In experiments on Co2O4Si (Fd-3m), the highest zone-centre phonon is 838 cm⁻¹ (Raman). Within r2SCAN+U, Co₂O₄Si (space group Imma) (remark: without LO-TO splitting) is found to have a top optical phonon of 914 cm⁻¹.

Within r²SCAN, Ge₂Ir₃La (space group P6/mmm) (remark: has imaginary modes; without LO-TO splitting) is found to have a top optical phonon of 266 cm⁻¹.

Al₂Cr₃CuSe₈ (space group R3m) was studied in r²SCAN (remark: without LO-TO splitting), where its top optical phonon equals 349 cm⁻¹.

ScPt2In (space group Fm-3m) was studied in r²SCAN (remark: has imaginary modes; without LO-TO splitting), where its top optical phonon equals 219 cm⁻¹.